First-principles data

PET-MAD-S 1.6 (machine-learned potential) run on MgHgS2 in R3m, +1.5% biaxial strain in the (0001) plane finished: lowest zone-center optical phonon frequency (negative if imaginary) = 48.37 1/cm
GGA-PBEsol run on TaSi₂C₃ in Cm finished: electronic density of states near the Fermi level (within about 0.4 eV) = 0.269 states/eV per atom
GGA-PBEsol run on MoCo2 in P63/mmc, on the lattice of TaCo2 (remark: doubtful) finished: electronic density of states near the Fermi level (within about 0.4 eV) = 1.522 states/eV per atom
r²SCAN run on Li₂TaSbO₆ in R3, pressure: 9 GPa finished: cell volume per atom = 10 Å³/atom
LDA run on Zr₂VWSe₈, isolated sheet, using the Zr₂VWS₈ cell parameters finished: electron work function = 5.2 eV
r²SCAN run on ordered Sn₀.₅Si₀.₅O₂ in P2₁, +3.6% strain along the [100] axis, no transverse cell relaxation finished: electron effective mass = 0.55 m₀
EAM (force field) run on W₅Ta in Cmmm (remark: without LO-TO splitting) finished: highest phonon wavenumber at q = 0 (without LO–TO splitting) = 230 1/cm
PBE+D3(BJ) run on 1T-hafnium(IV) sulfide, +0.8% biaxial strain parallel to (0001) (remark: without LO-TO splitting) finished: highest phonon wavenumber at q = 0 (without LO–TO splitting) = 329 1/cm [observed: unstrained HfS2 (P-3m1): highest zone-centre phonon = 338 cm⁻¹ (Raman at room temperature)]